Computed values

Within DFT (r2SCAN), Ca6GaSbO2 (space group Fm-3m) is found to have a volume of 21.8 Å³ per atom.
Cs2AgSbF6 (space group R3m) was studied in r2SCAN+rVV10, where its volume equals 19.4 Å³ per atom.
Within Golden-rule ionisation rates on PBE orbitals with energies corrected to HSE06, 10 µm of 3C-SiC, doped to 1e16 cm⁻³ is found to have a holes' ionisation threshold of 3.60 eV.
rhombohedral F$_4$H$_3$K (space group No. 146) was studied in DFT (r2SCAN), where its formation energy equals -2.05 eV per atom. In experiments on F4H3K (phase not stated), the formation enthalpy is -373 kcal/mol (298 K).
Within PBEsol, Si: silicon with 3 O and 1 H added, in charge state +1, structure 6707b1 is found to have an energy from the start of -0.05 eV.
Within hybrid DFT (HSE06), CsCl-type strontium monotelluride (space group No. 221) is found to have a calculated band gap of 1.06 eV. Measurements on SrTe (Fm-3m) find a smallest direct gap of 3.6 eV (optical spectroscopy).
Within DFT (r2SCAN), hexagonal AgAuBe$_{68}$ (space group No. 174) is found to have a net magnetic moment of 0.00 μB per atom.
Within BEEF-vdW, trigonal ScZrCH (space group No. 156) is found to have a density of 4.66 g/cm³ and a states at Fermi level of 0.51 per eV per atom.
Within DFT (r2SCAN), orthorhombic AuCaPb (space group No. 62) is found to have a calculated band gap of 0.00 eV.
rhombohedral B$_2$SSe (space group No. 160) was studied in rev-vdW-DF2, where its volume equals 14.9 Å³ per atom.
alpha-dysprosium sesquisulfide was studied in hybrid DFT (HSE06) (remark: 4f levels left out), where its calculated least direct gap equals 1.34 eV. When it is measured, the band gap is 1.77 eV (orthorhombic).
the CaCl2-type platinic oxide (010) surface was studied in DFT (r2SCAN), where its surface energy equals 1.96 J/m².
Within DFT (PBE), trigonal La$_2$N$_3$Th (space group No. 164) is found to have a volume of 18.2 Å³ per atom.
Ti/AlP(3 ML)/GaP(110) was studied in DFT (PBEsol), where its log10 of the density of mid-gap states equals 13.14 per eV and cm² and its work of separation equals 2.29 J/m².
cubic B$_6$Co$_{15}$Fe$_8$ (space group No. 225) was studied in DFT (r2SCAN), where its density equals 8.04 g/cm³, its energy above competing phases equals 145 meV/atom, its cohesive energy equals 5.11 eV/atom and its states at Fermi level equals 0.84 per eV per atom.
Within DFT (r2SCAN), ZnS2 (space group P212121) is found to have a net magnetic moment of 0.00 μB per atom.
The (112) surface of BaPdH2 (space group P4/mmm) was studied in DFT (r2SCAN), where its surface energy equals 0.50 J/m².
the orthorhombic Ca$_2$Ge$_4$Mg$_4$Y (011) surface (space group No. 71) was studied in DFT (r2SCAN), where its surface energy equals 0.66 J/m².
the trigonal Au$_2$Mg$_{10}$Pd$_9$ (10-10) surface (space group No. 147) was studied in DFT (r2SCAN), where its surface energy equals 1.22 J/m².
The (001) surface of Pd2Pt3Ga (space group C2/m) was studied in DFT (r2SCAN), where its surface energy equals 1.30 J/m².
The (001) surface of LaPdGe2 (space group Cmcm) was studied in DFT (r2SCAN), where its work function equals 3.77 eV.
Within r2SCAN+rVV10, the hexagonal HLuSe (20-21) surface (space group No. 187) is found to have a surface energy of 1.33 J/m².
Within DFT (r2SCAN), hexagonal AlF$_6$MgNa (space group No. 188) is found to have a net magnetic moment of 0.00 μB per atom.
Within DFT (r2SCAN), the (10-11) face of Tb3CuSnS7 (space group P63) (remark: perhaps lowered by a distortion) is found to have a surface energy of 0.83 J/m².
the orthorhombic Ba$_2$NiP (110) surface (space group No. 63) (another cut, no spin) was studied in DFT (r2SCAN) (remark: perhaps lowered by a distortion), where its surface energy equals 0.25 J/m².
orthorhombic RbSe$_3$YZn (space group No. 63) was studied in DFT (r2SCAN), where its density equals 4.56 g/cm³, its energy above competing phases equals -7 meV/atom and its cohesive energy equals 3.97 eV/atom.
the EuGe2-type strontium digermanide (10-11) surface was studied in DFT (PBE), where its work function equals 3.41 eV.
Within r2SCAN+rVV10, SrOsO5 (space group P21/c) is found to have a calculated band gap of 1.61 eV.
rhombohedral F$_6$HgSn (space group No. 148) was studied in r2SCAN+rVV10, where its density equals 6.20 g/cm³, its energy above competing phases equals -23 meV/atom and its cohesive energy equals 3.52 eV/atom.
Within DFT (r2SCAN), monoclinic Ni$_5$V (space group No. 12) is found to have a formation energy of -0.10 eV per atom.
Within r2SCAN+rVV10, tetragonal Hf$_2$Sb$_3$Te (space group No. 129) is found to have a density of 9.68 g/cm³, an energy above competing phases of 129 meV/atom, a cohesive energy of 4.54 eV/atom and a states at Fermi level of 0.25 per eV per atom.
Within r2SCAN+rVV10, tetragonal Mg$_2$PoSe (space group No. 122) is found to have a volume of 30.8 Å³ per atom.